We ran PBE on VTiGe₄ (space group F222) and found that its D(E) averaged from about 0.2 eV below to about 0.2 eV above E_F is 0.424 states/eV per atom. We ran r²SCAN on pyrite-type NiS₂ (space group Pa-3) (+2% biaxial strain in the (001) plane) and found that its average volume per atom is 14.9 A^3/atom. When unstrained NiS2 (Pa-3) is measured, the volume is 15.33 Å³/atom (diffraction). We ran PBEsol on TiMnLa₂O₆ (space group Fm-3m) and found that its average volume per atom is 11.3 A^3/atom. We ran PET-OMat-S (machine-learned potential) on Ga₂InAs₃ (space group Imm2) and found that its elastic Debye temperature θ_D is 274.9 K. We ran r²SCAN on ordered Hf₀.₈Zr₀.₂N (space group I4/m) (+1.6% biaxial strain in the (001) plane) and found that its average volume per atom is 11.9 A^3/atom. We ran PBEsol on MnBaPAs (space group I4/mmm) and found that its largest local magnetic moment (spin contribution) is 2.816 μ_B. When K4ZnP2 (space group R-3m) (+0.5% biaxial strain in the (0001) plane) is calculated with revPBE, the elastic strain energy is 0.285 meV/atom and the average in-plane stress (σ_xx + σ_yy)/2 (tensile > 0) is 0.237 GPa. We ran LDA on ordered Mg₀.₅Zn₀.₅O (space group P-4m2) (-0.5% biaxial strain in the (001) plane) (remark: without LO-TO splitting) and found that its highest optical phonon frequency at Γ is 560 cm⁻¹.